Relaxed structures from a DFT study of Mn on Ta's site in LiTaO3 (R3c)

They can include metastable forms and reference structures, such as a clean host or a free molecule. Learned potentials proposed many of the starting structures, and made any amorphous part.

A periodic cell (Li38MnO114Ta37, charge +2), relaxed in r2SCAN:
190
Lattice="7.706 10.3812 4.6005 12.8434 -1.483 -4.6005 -5.1374 11.8642 -4.6005" pbc="T T T"
Li 7.703 10.385 -9.048
O 8.293 9.006 -7.467
O 6.208 10.551 -7.475
O 8.603 11.589 -7.476
Li 5.129 8.931 -6.928
Li 10.245 8.878 -6.924
Li 7.735 13.325 -6.927
Ta 10.277 5.926 -6.189
Ta 2.561 10.38 -6.19
Ta 10.275 14.833 -6.19
Mn 7.708 10.365 -6.121
O 9.176 10.256 -5.354
O 7.081 11.7 -5.36
O 9.618 7.516 -5.258
O 6.867 9.162 -5.348
O 4.266 10.155 -5.259
O 9.228 13.468 -5.258
O 12.189 3.02 -5.222
O 9.277 4.627 -5.216
O 6.798 5.724 -5.215
O 11.917 5.74 -5.213
O 4.55 7.5 -5.225
O 1.578 9.052 -5.212
O 11.775 9.09 -5.224
O -0.913 10.177 -5.222
O 1.933 11.896 -5.215
O 12.19 11.924 -5.214
O 4.125 13.493 -5.214
O 6.786 14.547 -5.226
O 11.901 14.62 -5.216
O 9.616 16.349 -5.213
O 11.837 17.945 -5.221
Li 10.266 2.957 -4.577
Li 2.546 7.388 -4.583
Li 12.874 7.409 -4.583
Li -0.006 11.872 -4.576
Li 7.69 16.34 -4.584
Li 12.847 16.308 -4.577
Li 7.766 7.344 -4.52
Li 5.047 11.842 -4.524
Li 10.299 11.947 -4.522
Ta 10.314 -0.031 -3.853
Ta 7.697 4.434 -3.871
Ta 12.813 4.441 -3.864
Ta 10.325 8.81 -3.852
Ta 0.007 8.924 -3.864
Ta 5.033 8.894 -3.852
Ta -2.618 13.326 -3.853
Ta 12.855 13.348 -3.87
Ta 2.557 13.358 -3.872
Ta 7.753 13.433 -3.854
Ta 10.29 17.773 -3.865
Ta 15.41 17.842 -3.86
O 6.155 7.607 -2.982
O 8.599 8.711 -3.004
O 5.81 10.44 -3.005
O 10.879 10.426 -2.985
O 8.702 11.988 -3.006
O 6.076 13.105 -2.987
O 8.647 -0.228 -2.912
O 5.763 1.527 -2.928
O 10.94 1.513 -2.902
O 3.565 3.128 -2.919
O 8.717 3.108 -2.919
O 13.831 3.129 -2.916
O 6.061 4.236 -2.914
O 11.184 4.233 -2.902
O 3.207 6.003 -2.938
O 8.351 5.984 -2.935
O 13.474 5.979 -2.915
O 11.242 7.532 -2.895
O 1.006 7.583 -2.913
O -1.64 8.701 -2.916
O 3.468 8.74 -2.894
O 13.741 8.675 -2.938
O 0.641 10.44 -2.902
O 16.054 10.423 -2.92
O -1.594 12.012 -2.9
O 3.573 12.019 -2.935
O 13.847 12.031 -2.914
O 0.899 13.14 -2.918
O 11.187 13.139 -2.934
O 16.341 13.128 -2.927
O -1.953 14.869 -2.913
O 3.201 14.877 -2.914
O 8.399 14.865 -2.895
O 13.495 14.894 -2.919
O 1.006 16.489 -2.925
O 6.161 16.461 -2.939
O 11.287 16.468 -2.903
O 16.419 16.506 -2.912
O 3.492 17.593 -2.919
O 8.629 17.578 -2.914
O 13.765 17.619 -2.9
O 10.918 19.312 -2.917
Li 7.695 1.464 -2.274
Li -0.012 5.926 -2.267
Li 5.134 5.93 -2.282
Li 15.417 5.925 -2.268
Li 7.703 10.379 -2.29
Li 12.841 10.38 -2.283
Li -0.014 14.845 -2.273
Li 5.135 14.827 -2.284
Li 15.428 14.831 -2.272
Li 7.704 19.288 -2.268
Li 10.251 5.889 -2.221
Li 2.541 10.418 -2.221
Li 10.317 14.832 -2.22
Ta 5.118 2.95 -1.565
Ta 10.252 2.943 -1.581
Ta -0.014 2.963 -1.578
Ta 7.701 7.419 -1.592
Ta 12.887 7.404 -1.55
Ta 17.985 7.405 -1.579
Ta -0.011 11.892 -1.581
Ta 5.142 11.863 -1.593
Ta 10.268 11.857 -1.593
Ta 15.432 11.855 -1.566
Ta 2.564 16.333 -1.567
Ta 12.87 16.304 -1.579
Ta 5.14 20.775 -1.579
Ta 2.535 7.38 -1.55
Ta 7.689 16.357 -1.55
O 11.913 11.635 -0.652
O 4.513 13.399 -0.652
O 1.918 0.051 -0.618
O 4.118 1.642 -0.6
O 1.615 2.746 -0.587
O 6.778 2.744 -0.621
O 4.486 4.493 -0.617
O 9.647 4.48 -0.615
O 1.559 6.069 -0.604
O 6.686 6.108 -0.65
O 11.843 6.098 -0.616
O 4.208 7.209 -0.63
O 9.348 7.203 -0.639
O 14.51 7.214 -0.607
O 1.927 8.937 -0.617
O 12.198 8.939 -0.63
O 17.361 8.924 -0.586
O 7.062 8.951 -0.646
O 4.13 10.546 -0.638
O 9.264 10.539 -0.645
O 14.412 10.537 -0.618
O 19.543 10.536 -0.617
O 1.623 11.649 -0.615
O 17.065 11.642 -0.601
O 6.787 11.652 -0.646
O 9.633 13.392 -0.638
O 14.781 13.396 -0.62
O 1.554 15.003 -0.62
O 6.705 14.994 -0.628
O 11.842 15.011 -0.615
O 4.213 16.112 -0.617
O 9.343 16.105 -0.618
O 1.931 17.859 -0.598
O 7.042 17.857 -0.605
O 4.136 19.476 -0.582
O 1.651 20.558 -0.618
Li 2.559 4.418 0.046
Li 7.701 4.449 0.031
Li 5.137 8.899 0.036
Li 10.27 8.897 0.037
Li 15.439 8.904 0.047
Li 2.568 13.347 0.033
Li 7.704 13.343 0.037
Li 12.841 13.342 0.033
Li 5.114 17.817 0.048
Ta 5.13 5.932 0.713
Ta 10.277 5.932 0.725
Ta 2.565 10.376 0.725
Ta 7.703 10.38 0.719
Ta 12.843 10.376 0.712
Ta 5.137 14.833 0.713
Ta 10.267 14.832 0.725
O 3.479 5.715 1.682
O 5.775 7.461 1.675
O 10.913 7.456 1.69
O 3.566 9.063 1.689
O 8.715 9.059 1.67
O 13.857 9.056 1.681
O 6.054 10.167 1.67
O 11.197 10.17 1.675
O 8.342 11.917 1.67
O 6.139 13.511 1.675
O 8.629 14.623 1.688
O 5.773 16.372 1.681
Li 7.705 7.422 2.336
Li 5.139 11.858 2.342
Li 10.265 11.861 2.341

A periodic cell (Li38MnO114Ta37, atomic moments summing to 2 μB), relaxed in r2SCAN with forces of up to 0.14 eV/Å left:
190
Lattice="7.706 10.3812 4.6005 12.8434 -1.483 -4.6005 -5.1374 11.8642 -4.6005" pbc="T T T"
Li 7.708 10.385 -9.011
O 8.291 8.969 -7.442
O 6.197 10.58 -7.444
O 8.632 11.593 -7.445
Li 5.194 8.933 -6.863
Li 10.214 8.918 -6.867
Li 7.709 13.278 -6.856
Ta 10.275 5.921 -6.181
Ta 2.562 10.381 -6.179
Ta 10.28 14.832 -6.178
Mn 7.707 10.382 -6.135
O 12.201 3.012 -5.22
O 9.278 4.605 -5.218
O 6.793 5.725 -5.221
O 11.926 5.724 -5.22
O 4.532 7.48 -5.23
O 9.633 7.459 -5.226
O 1.565 9.053 -5.219
O 11.806 9.081 -5.229
O 6.766 9.157 -5.236
O -0.922 10.173 -5.22
O 4.212 10.176 -5.221
O 9.234 10.193 -5.239
O 7.108 11.812 -5.234
O 1.92 11.908 -5.221
O 12.195 11.918 -5.222
O 4.131 13.498 -5.22
O 9.276 13.511 -5.221
O 6.78 14.584 -5.23
O 11.922 14.629 -5.219
O 9.629 16.365 -5.221
O 11.841 17.956 -5.218
Li 10.274 2.952 -4.561
Li 2.583 7.414 -4.571
Li 7.719 7.434 -4.604
Li 12.836 7.423 -4.572
Li 5.149 11.842 -4.595
Li -0.01 11.867 -4.561
Li 10.252 11.872 -4.592
Li 7.701 16.297 -4.57
Li 12.855 16.316 -4.561
Ta 7.701 4.445 -3.875
Ta 12.839 4.441 -3.873
Ta -0.004 8.899 -3.874
Ta 5.137 8.915 -3.89
Ta 10.263 8.884 -3.889
Ta 2.568 13.349 -3.875
Ta 7.713 13.329 -3.895
Ta 12.846 13.344 -3.875
Ta 10.28 17.793 -3.872
Ta 10.31 -0.035 -3.839
Ta -2.616 13.332 -3.839
Ta 15.422 17.842 -3.838
O 8.637 -0.216 -2.913
O 5.775 1.527 -2.917
O 10.923 1.531 -2.921
O 3.568 3.125 -2.915
O 8.707 3.121 -2.916
O 13.839 3.12 -2.912
O 6.058 4.238 -2.918
O 11.194 4.242 -2.915
O 3.213 5.983 -2.927
O 8.352 5.979 -2.921
O 13.48 5.982 -2.92
O 1.008 7.578 -2.918
O 6.154 7.584 -2.948
O 11.258 7.583 -2.918
O -1.649 8.696 -2.916
O 3.507 8.7 -2.921
O 8.61 8.701 -2.935
O 13.758 8.688 -2.926
O 0.644 10.427 -2.916
O 5.792 10.436 -2.923
O 10.903 10.435 -2.95
O 16.056 10.426 -2.916
O -1.571 12.018 -2.917
O 3.568 12.022 -2.918
O 8.71 12.007 -2.928
O 13.848 12.026 -2.916
O 0.916 13.141 -2.918
O 6.055 13.122 -2.945
O 11.195 13.141 -2.92
O 16.337 13.136 -2.916
O -1.936 14.873 -2.913
O 3.208 14.879 -2.92
O 8.345 14.854 -2.922
O 13.491 14.879 -2.919
O 1.003 16.479 -2.916
O 6.141 16.47 -2.924
O 11.276 16.47 -2.913
O 16.415 16.483 -2.911
O 3.489 17.591 -2.917
O 8.627 17.58 -2.92
O 13.759 17.593 -2.919
O 10.926 19.323 -2.915
Li 7.703 1.474 -2.266
Li 0.003 5.928 -2.262
Li 5.14 5.933 -2.273
Li 10.271 5.926 -2.261
Li 15.41 5.933 -2.261
Li 2.566 10.38 -2.262
Li 7.703 10.38 -2.274
Li 12.838 10.38 -2.272
Li -0.005 14.833 -2.266
Li 5.136 14.823 -2.272
Li 10.273 14.825 -2.264
Li 15.417 14.829 -2.266
Li 7.702 19.273 -2.261
Ta -0.008 2.955 -1.571
Ta 5.125 2.951 -1.562
Ta 10.265 2.957 -1.584
Ta 2.568 7.408 -1.575
Ta 7.702 7.413 -1.586
Ta 12.849 7.413 -1.572
Ta 17.991 7.408 -1.571
Ta -0.002 11.873 -1.585
Ta 5.138 11.865 -1.582
Ta 10.275 11.858 -1.584
Ta 15.428 11.858 -1.561
Ta 2.563 16.327 -1.561
Ta 7.702 16.309 -1.576
Ta 12.853 16.307 -1.584
Ta 5.133 20.77 -1.57
O 1.915 0.045 -0.601
O 4.121 1.646 -0.603
O 1.628 2.747 -0.591
O 6.783 2.756 -0.618
O 4.492 4.498 -0.617
O 9.636 4.492 -0.617
O 1.572 6.09 -0.615
O 6.7 6.095 -0.627
O 11.84 6.093 -0.618
O 4.221 7.212 -0.622
O 9.352 7.207 -0.627
O 14.49 7.214 -0.615
O 1.928 8.944 -0.621
O 7.063 8.946 -0.621
O 12.193 8.946 -0.622
O 17.358 8.933 -0.591
O 4.134 10.542 -0.622
O 9.272 10.539 -0.618
O 14.409 10.538 -0.614
O 19.554 10.532 -0.6
O 11.922 11.65 -0.627
O 17.063 11.641 -0.604
O 1.639 11.653 -0.615
O 6.785 11.657 -0.618
O 4.496 13.396 -0.625
O 9.633 13.392 -0.625
O 14.771 13.393 -0.618
O 1.565 14.99 -0.617
O 6.705 14.981 -0.619
O 11.842 14.996 -0.615
O 4.218 16.105 -0.616
O 9.352 16.102 -0.621
O 7.06 17.837 -0.618
O 1.936 17.851 -0.605
O 4.135 19.459 -0.589
O 1.65 20.558 -0.605
Li 2.568 4.436 0.041
Li 7.705 4.447 0.039
Li 5.138 8.9 0.041
Li 10.271 8.894 0.042
Li 15.423 8.901 0.042
Li 2.568 13.345 0.04
Li 7.709 13.341 0.042
Li 12.844 13.344 0.039
Li 5.129 17.798 0.04
Ta 5.137 5.931 0.723
Ta 10.27 5.932 0.725
Ta 2.569 10.379 0.725
Ta 7.704 10.378 0.725
Ta 12.84 10.379 0.724
Ta 5.136 14.826 0.724
Ta 10.273 14.825 0.724
O 3.487 5.728 1.677
O 5.785 7.463 1.683
O 10.912 7.461 1.688
O 3.571 9.063 1.691
O 8.707 9.056 1.687
O 13.844 9.054 1.68
O 6.057 10.174 1.685
O 11.192 10.177 1.686
O 8.351 11.91 1.684
O 6.138 13.502 1.688
O 8.63 14.617 1.689
O 5.785 16.36 1.678
Li 7.707 7.413 2.358
Li 5.134 11.858 2.357
Li 10.272 11.865 2.357

A periodic cell (Li38MnO114Ta37, charge -2, atomic moments summing to 3.9 μB), relaxed in r2SCAN with forces of up to 0.12 eV/Å left:
190
Lattice="7.706 10.3812 4.6005 12.8434 -1.483 -4.6005 -5.1374 11.8642 -4.6005" pbc="T T T"
Li 7.723 10.332 -9.001
O 8.413 8.886 -7.602
O 6.177 10.552 -7.478
O 8.644 11.623 -7.468
Li 5.241 8.916 -6.832
Li 10.206 8.947 -6.849
Li 7.687 13.253 -6.801
Ta 10.27 5.925 -6.181
Ta 2.574 10.381 -6.181
Mn 7.703 10.371 -6.205
Ta 10.27 14.829 -6.173
O 12.204 3.008 -5.225
O 9.274 4.596 -5.223
O 6.783 5.724 -5.231
O 11.925 5.718 -5.232
O 9.626 7.433 -5.206
O 4.495 7.461 -5.224
O 1.567 9.064 -5.226
O 6.691 9.078 -5.209
O 11.843 9.058 -5.226
O 9.318 10.136 -5.209
O -0.925 10.175 -5.228
O 4.198 10.192 -5.198
O 1.92 11.92 -5.232
O 12.196 11.904 -5.23
O 7.015 12.04 -5.185
O 4.139 13.522 -5.227
O 9.288 13.529 -5.191
O 11.93 14.624 -5.229
O 6.781 14.697 -5.204
O 9.638 16.373 -5.23
O 11.842 17.96 -5.226
Li 10.277 2.954 -4.556
Li 2.587 7.432 -4.558
Li 12.825 7.417 -4.564
Li 7.699 7.455 -4.63
Li 10.224 11.838 -4.628
Li -0.009 11.865 -4.564
Li 5.165 11.871 -4.601
Li 12.846 16.315 -4.564
Li 7.723 16.321 -4.546
Ta 12.863 4.449 -3.891
Ta 7.704 4.453 -3.878
Ta -0.013 8.875 -3.894
Ta 5.222 8.919 -3.928
Ta 10.22 8.958 -3.931
Ta 2.574 13.346 -3.886
Ta 7.652 13.281 -3.921
Ta 12.838 13.337 -3.883
Ta 10.263 17.817 -3.888
Ta 15.438 17.794 -3.866
Ta 10.316 -0.031 -3.835
Ta -2.611 13.334 -3.842
O 8.635 -0.205 -2.917
O 5.786 1.532 -2.924
O 10.921 1.543 -2.92
O 3.573 3.121 -2.924
O 8.708 3.132 -2.925
O 13.844 3.12 -2.918
O 6.057 4.245 -2.927
O 11.201 4.251 -2.936
O 3.22 5.968 -2.915
O 8.354 5.978 -2.917
O 13.492 5.981 -2.928
O 1.005 7.573 -2.925
O 6.146 7.566 -2.913
O 11.283 7.598 -2.932
O -1.652 8.687 -2.921
O 3.509 8.675 -2.929
O 8.625 8.692 -2.898
O 13.771 8.701 -2.922
O 0.644 10.421 -2.931
O 5.785 10.441 -2.899
O 10.919 10.444 -2.923
O 16.059 10.429 -2.918
O -1.553 12.021 -2.926
O 3.567 12.024 -2.917
O 8.703 12.032 -2.894
O 13.847 12.022 -2.925
O 0.926 13.141 -2.928
O 11.197 13.149 -2.916
O 16.333 13.142 -2.913
O 6.037 13.176 -2.864
O -1.928 14.879 -2.918
O 3.219 14.875 -2.935
O 8.338 14.921 -2.923
O 13.484 14.87 -2.929
O 16.424 16.426 -2.932
O 0.998 16.458 -2.932
O 6.123 16.493 -2.904
O 11.27 16.483 -2.929
O 3.483 17.584 -2.933
O 8.627 17.614 -2.922
O 13.766 17.578 -2.924
O 10.933 19.336 -2.923
Li 7.716 1.487 -2.27
Li 0.012 5.929 -2.261
Li 5.142 5.931 -2.266
Li 15.409 5.937 -2.261
Li 10.282 5.953 -2.287
Li 2.581 10.364 -2.288
Li 7.706 10.386 -2.284
Li 12.839 10.385 -2.268
Li -0.007 14.821 -2.27
Li 10.255 14.834 -2.287
Li 15.403 14.821 -2.263
Li 7.7 19.28 -2.261
Li 5.129 14.844 -2.25
Ta 0.002 2.955 -1.574
Ta 5.13 2.954 -1.574
Ta 10.295 2.986 -1.578
Ta 2.595 7.444 -1.607
Ta 7.703 7.414 -1.584
Ta 12.808 7.423 -1.609
Ta 17.992 7.414 -1.574
Ta 0.005 11.848 -1.59
Ta 5.138 11.876 -1.578
Ta 10.271 11.868 -1.589
Ta 15.428 11.861 -1.567
Ta 2.562 16.308 -1.582
Ta 7.727 16.274 -1.609
Ta 12.837 16.321 -1.592
Ta 5.127 20.753 -1.577
O 1.908 17.823 -0.653
O 4.141 19.397 -0.664
O 1.926 0.04 -0.616
O 4.135 1.644 -0.622
O 1.646 2.752 -0.609
O 6.786 2.763 -0.626
O 4.492 4.499 -0.626
O 9.619 4.513 -0.633
O 1.573 6.103 -0.628
O 6.705 6.086 -0.618
O 11.837 6.093 -0.626
O 4.223 7.209 -0.619
O 9.351 7.216 -0.621
O 14.479 7.214 -0.63
O 7.058 8.944 -0.613
O 17.353 8.943 -0.604
O 1.924 8.951 -0.624
O 12.195 8.954 -0.624
O 4.133 10.542 -0.617
O 9.273 10.543 -0.615
O 14.408 10.541 -0.62
O 19.556 10.535 -0.606
O 17.062 11.65 -0.616
O 1.651 11.659 -0.624
O 6.782 11.662 -0.607
O 11.924 11.662 -0.62
O 4.476 13.391 -0.599
O 9.631 13.399 -0.619
O 14.766 13.394 -0.622
O 1.566 14.976 -0.628
O 6.704 14.991 -0.608
O 11.841 14.989 -0.625
O 4.216 16.093 -0.625
O 9.362 16.115 -0.611
O 7.073 17.846 -0.629
O 1.65 20.538 -0.629
Li 2.573 4.448 0.034
Li 7.707 4.446 0.032
Li 5.136 8.899 0.036
Li 10.274 8.9 0.032
Li 15.414 8.905 0.031
Li 2.561 13.344 0.047
Li 7.71 13.348 0.037
Li 12.845 13.35 0.034
Li 5.148 17.774 0.021
Ta 5.137 5.929 0.719
Ta 10.27 5.935 0.714
Ta 2.573 10.381 0.716
Ta 7.704 10.381 0.72
Ta 12.836 10.383 0.719
Ta 5.138 14.824 0.725
Ta 10.278 14.829 0.714
O 3.491 5.731 1.673
O 5.784 7.461 1.675
O 10.92 7.473 1.662
O 3.574 9.06 1.679
O 8.704 9.055 1.677
O 13.843 9.062 1.673
O 6.056 10.18 1.681
O 11.193 10.178 1.679
O 8.357 11.909 1.682
O 6.139 13.498 1.687
O 8.632 14.616 1.681
O 5.795 16.349 1.677
Li 7.705 7.401 2.341
Li 5.133 11.861 2.362
Li 10.28 11.861 2.356

A periodic cell (Li38MnO114Ta37, charge -4, atomic moments summing to 4 μB), relaxed in r2SCAN with forces of up to 0.11 eV/Å left:
190
Lattice="7.706 10.3812 4.6005 12.8434 -1.483 -4.6005 -5.1374 11.8642 -4.6005" pbc="T T T"
Li 7.706 10.385 -8.965
O 8.416 8.91 -7.586
O 6.086 10.517 -7.591
O 8.638 11.728 -7.588
Li 5.252 8.924 -6.837
Li 10.212 8.974 -6.834
Li 7.677 13.247 -6.835
Ta 10.264 5.946 -6.2
Ta 2.574 10.384 -6.197
Mn 7.713 10.381 -6.171
Ta 10.269 14.827 -6.199
O 12.209 3.003 -5.229
O 9.269 4.599 -5.223
O 6.765 5.715 -5.223
O 11.912 5.698 -5.215
O 4.43 7.425 -5.201
O 9.642 7.442 -5.199
O 6.634 8.933 -5.186
O 11.911 9.022 -5.204
O 1.566 9.064 -5.227
O -0.938 10.162 -5.214
O 4.196 10.177 -5.201
O 9.506 10.172 -5.182
O 1.925 11.918 -5.231
O 12.216 11.897 -5.231
O 6.999 12.036 -5.185
O 4.142 13.517 -5.228
O 9.296 13.522 -5.194
O 11.929 14.61 -5.222
O 6.771 14.693 -5.183
O 9.644 16.365 -5.231
O 11.848 17.961 -5.228
Li 10.285 2.962 -4.559
Li 7.708 7.423 -4.615
Li -0.008 11.862 -4.563
Li 5.151 11.864 -4.625
Li 10.278 11.859 -4.61
Li 12.85 16.322 -4.561
Li 2.567 7.44 -4.542
Li 12.826 7.396 -4.549
Li 7.731 16.307 -4.549
Ta 10.294 -0.021 -3.861
Ta 7.711 4.455 -3.9
Ta 12.883 4.457 -3.913
Ta -0.01 8.882 -3.913
Ta 5.232 8.901 -3.938
Ta 10.24 8.982 -3.935
Ta -2.595 13.349 -3.862
Ta 7.669 13.278 -3.948
Ta 2.582 13.351 -3.899
Ta 12.854 13.354 -3.899
Ta 10.272 17.825 -3.91
Ta 15.442 17.831 -3.87
O 8.611 -0.187 -2.928
O 5.809 1.537 -2.925
O 10.922 1.544 -2.921
O 3.582 3.118 -2.933
O 8.704 3.133 -2.921
O 13.859 3.113 -2.922
O 6.061 4.245 -2.927
O 11.217 4.236 -2.924
O 3.215 5.95 -2.904
O 8.355 5.982 -2.927
O 13.516 5.971 -2.924
O 6.115 7.549 -2.859
O 0.992 7.561 -2.919
O 11.325 7.563 -2.928
O -1.639 8.682 -2.906
O 3.469 8.659 -2.924
O 8.63 8.689 -2.908
O 13.799 8.699 -2.9
O 0.653 10.424 -2.941
O 5.786 10.434 -2.905
O 10.969 10.412 -2.856
O 16.066 10.435 -2.932
O -1.549 12.02 -2.922
O 3.575 12.023 -2.924
O 8.72 12.016 -2.899
O 13.855 12.015 -2.935
O 0.941 13.139 -2.924
O 11.218 13.13 -2.914
O 16.33 13.156 -2.926
O -1.893 14.89 -2.931
O 3.229 14.878 -2.936
O 8.35 14.922 -2.926
O 13.493 14.868 -2.929
O 16.418 16.44 -2.921
O 1.005 16.456 -2.93
O 6.125 16.493 -2.907
O 11.276 16.474 -2.94
O 3.49 17.588 -2.932
O 8.635 17.613 -2.923
O 13.768 17.572 -2.909
O 10.934 19.337 -2.928
O 6.068 13.174 -2.84
Li 7.725 1.494 -2.267
Li 0.011 5.929 -2.262
Li 5.134 5.918 -2.256
Li 10.29 5.95 -2.303
Li 15.419 5.94 -2.259
Li 2.587 10.364 -2.301
Li 7.709 10.382 -2.287
Li 12.868 10.384 -2.253
Li 0.006 14.815 -2.271
Li 5.138 14.846 -2.256
Li 10.265 14.825 -2.302
Li 15.402 14.838 -2.266
Li 7.701 19.279 -2.262
Ta 0.018 2.959 -1.586
Ta 5.142 2.964 -1.586
Ta 10.3 2.99 -1.597
Ta 7.7 7.415 -1.595
Ta 12.806 7.427 -1.622
Ta 17.985 7.442 -1.589
Ta 2.592 7.454 -1.626
Ta 0.005 11.838 -1.594
Ta 5.142 11.884 -1.603
Ta 10.273 11.864 -1.605
Ta 15.423 11.867 -1.588
Ta 2.565 16.321 -1.59
Ta 7.735 16.274 -1.622
Ta 12.82 16.341 -1.597
Ta 5.116 20.764 -1.592
O 1.682 2.774 -0.661
O 17.311 8.968 -0.659
O 4.135 19.401 -0.652
O 1.937 0.052 -0.631
O 4.16 1.639 -0.647
O 6.793 2.77 -0.623
O 4.501 4.502 -0.631
O 9.618 4.517 -0.637
O 1.569 6.089 -0.631
O 6.726 6.078 -0.605
O 11.851 6.087 -0.616
O 4.215 7.198 -0.609
O 9.361 7.217 -0.626
O 14.495 7.2 -0.633
O 1.914 8.942 -0.613
O 7.064 8.941 -0.613
O 12.212 8.947 -0.611
O 4.138 10.533 -0.62
O 9.282 10.533 -0.606
O 14.414 10.542 -0.628
O 19.547 10.552 -0.635
O 1.667 11.656 -0.633
O 6.773 11.65 -0.596
O 11.92 11.664 -0.587
O 17.06 11.681 -0.648
O 4.473 13.392 -0.603
O 9.626 13.395 -0.625
O 14.758 13.392 -0.627
O 1.584 14.975 -0.628
O 6.705 14.996 -0.616
O 11.834 14.972 -0.637
O 4.223 16.1 -0.632
O 9.362 16.118 -0.611
O 1.912 17.824 -0.645
O 7.075 17.845 -0.634
O 1.635 20.538 -0.616
Li 7.718 4.445 0.036
Li 2.587 4.456 0.02
Li 5.139 8.899 0.029
Li 10.285 8.898 0.036
Li 15.401 8.906 0.021
Li 2.565 13.34 0.038
Li 7.707 13.35 0.029
Li 12.844 13.355 0.031
Li 5.144 17.782 0.018
Ta 5.149 5.942 0.714
Ta 10.279 5.938 0.702
Ta 2.588 10.383 0.697
Ta 7.72 10.39 0.699
Ta 12.846 10.397 0.712
Ta 5.141 14.829 0.715
Ta 10.285 14.825 0.701
O 3.511 5.734 1.685
O 5.795 7.463 1.673
O 10.923 7.47 1.661
O 8.709 9.046 1.681
O 3.583 9.051 1.665
O 13.844 9.056 1.676
O 6.074 10.17 1.693
O 11.211 10.171 1.691
O 8.368 11.911 1.676
O 6.145 13.503 1.669
O 8.627 14.618 1.66
O 5.794 16.35 1.676
Li 7.707 7.407 2.36
Li 5.139 11.87 2.352
Li 10.294 11.865 2.357
